Computed values

[HLE17] MnCo3 (0001) surface in R-3m, t_film = 15.8 Å (remark: doubtful: the result may owe much to the strain of another method's geometry): maximum spin magnetic moment on a single atom = 3.819 μB
[r2SCAN+D3(BJ)] Ti2Te2P in R-3m, nanosheet, 1 layer thick: work function = 5.01 eV
[BLYP] Hf3Fe2In3 in P31m, gallium on the indium site, site fraction 1/9 (remark: doubtful: it includes the strain energy of another functional's geometry): ΔE_sub = -0.51 eV
[rSCAN] ordered Ba0.25Sr0.5Ca0.25O in P4/mmm (remark: doubtful: the cell and its end members may not have kept one structure): alloy formation enthalpy from the Pm-3m parent compounds Sr3CaO4 and Ba3CaO4 = 35.46 meV atom⁻¹
[DFT-LDA] D024 TiPd3 in P63/mmc, arsenic on the titanium site (site 2 of 2), dopant: As, 25%: D(E) averaged from about 0.4 eV below to about 0.4 eV above EF = 0.544 states/eV per atom
[rMS-RPBEl] VTiSi4 (110) surface in F222, t_film = 4.0 Å (remark: doubtful: it includes the strain energy of another functional's geometry): surface energy σ = 1.93 J m⁻²
[EAM (force field)] Mo3Ag in Cmmm: GH = 81.09 GPa, modulus of elasticity (Hill average) = 212.3 GPa, Poisson's ratio νH in the Hill approximation = 0.309, longitudinal wave velocity of the polycrystalline aggregate = 5.386 km/s, transverse elastic wave velocity in the polycrystal = 2.833 km/s, Debye temperature derived from elastic moduli = 372.3 K
[HSEsol] La3Y2 (10-11) surface in R-3m, t_film = 9.3 Å: computed Eg = 0.00 eV
[r2SCAN meta-GGA] IrPTe in P21/c, antimony on the phosphorus site, site fraction 1/8: computed maximum bandgap in the neighbourhood of the Fermi energy = 0.663 eV, computed highest occupied to lowest unoccupied eigenvalue gap = 0.663 eV
[WC] ordered Mg0.5Cd0.5HfBi in Cmcm: D(E) averaged from about 0.4 eV below to about 0.4 eV above EF = 0.475 states/eV per atom
[PET-OMAD-S (machine-learned potential)] Ag2HgSI2 in Cmc21: atomic volume = 30.2 Å3/atom [experiment: volume 30.60 Å³/atom (diffraction)]
[DFT (PBEsol)] Cu3AlTe4 in P-43m: D(E) averaged from about 0.4 eV below to about 0.4 eV above EF = 0.430 states/eV per atom
[HSE06 hybrid DFT] Cs2LiAlCl6 in P-3m1, tin on the aluminum site, dopant: Sn, 16.7%: computed maximum bandgap in the neighbourhood of the Fermi energy = 2.816 eV, computed highest occupied to lowest unoccupied eigenvalue gap = 1.056 eV, total magnetic moment per cell = 1 μB, maximum spin magnetic moment on a single atom = 0.310 μB
[DFT-LDA] PdAu3 in Pmm2, neutral gold vacancy defect (site 3 of 3), supercell of 32 atoms: D(E) averaged from about 0.4 eV below to about 0.4 eV above EF = 0.404 states/eV per atom
[vdW-DF2] Ti3InO in Cmcm, neutral titanium on the indium site, 30-atom supercell, elemental reference states (remark: doubtful: it includes the strain energy of another functional's geometry): E_form = -0.22 eV
[r2SCAN meta-GGA] Ca2Pt4AgGa3 in P-4m2: unit-cell parameter a = 4.104 Å, c-axis length = 11.22 Å